When TiTa₂Mg (space group P4/mmm) is calculated with r2SCAN, the volume is 18.3 Å³/atom.
When Ga₄AlP₂Bi₃ (space group R3m) is calculated with SevenNet-0 (machine-learned potential), the formation energy is -0.10 eV/atom.
We ran HSE06 on NiCoSi₂ (space group Pmn2₁) and found that its theoretical band gap is 0.00 eV.
When NiMg₃O₄ (space group Pm3̄m) (+1.5% strain applied along the [110] axis) is calculated with PBEsol, the volume is 9.2 Å³/atom.
Experimentally, unstrained YN (Fm-3m) has a smallest direct gap of 1.45 eV (powder, optical absorption edge). When rock-salt YN (space group Fm-3m) (+3% uniaxial strain along [001]) is calculated with HSE06, the theoretical smallest direct gap is 1.532 eV, the energy relative to the unstrained cell is 10.67 meV/atom and the uniaxial stress, positive in tension is 7.429 GPa.
We ran rVV10 on Lu₂YF₃Br₆ (space group C2/m) (+0.5% strain applied along the [001] axis) and found that its energy relative to the unstrained cell is 0.077 meV/atom and its uniaxial stress, positive in tension is 0.178 GPa.
When CdCaGe (space group P4/nmm) is calculated with HSE06, the volume is 24.0 Å³/atom.
We ran HSE06 on AlB₂N₃ (space group P4̄m2) (at 4.5 GPa) and found that its theoretical band gap is 3.52 eV.